[TPSSh] Pb2SeTe (Pmm2), neutral Te interstitial, 32-atom cell: computed widest gap in the density of states around EF = 0.755 eV, computed occupied-unoccupied gap = 0.755 eV [measured: undoped PbSe0.5Te0.5 (alloy, Fm-3m): band gap = 0.3 eV (300 K, optical gap)]
[SevenNet-l3i5 (machine-learned potential)] Cr2Ti3CN4 (R3m), Sn_Ti defect (site 3 of 3), 1/12 substitution: substitution energy E_sub = 5.26 eV
[r2SCAN meta-GGA] Cu4Zn5 (I4/mmm): mean density of states in a window of roughly ±0.2 eV centred on EF = 0.204 states/eV per atom
[PET-OMAD-S (machine-learned potential)] PtAsN (P213): transverse acoustic velocity vT in polycrystalline form = 3.031 km/s, θD^el = 424.7 K
[AM05] Zr3Ni4Ge2Si2 (Immm) (remark: doubtful: it includes the strain energy of another functional's geometry): heat of formation = -0.92 eV/atom
[GGA-PBEsol] BeCdZnTe3 (P3m1), (11-20) surface plane, slab thickness = 6.4 Å: computed bandgap energy = 1.42 eV
[GGA-PBEsol] ScAuIn (P63/mmc), (10-10) surface plane, slab thickness = 4.1 Å: computed bandgap energy = 0.00 eV
[HSE06 hybrid DFT] Co4Ag4Cu3Ru (Cm): mean density of states in a window of roughly ±0.4 eV centred on EF = 0.301 states/eV per atom, spin polarization ratio near the Fermi energy = -21.14 %, maximum spin magnetic moment on a single atom = 2.222 μ_B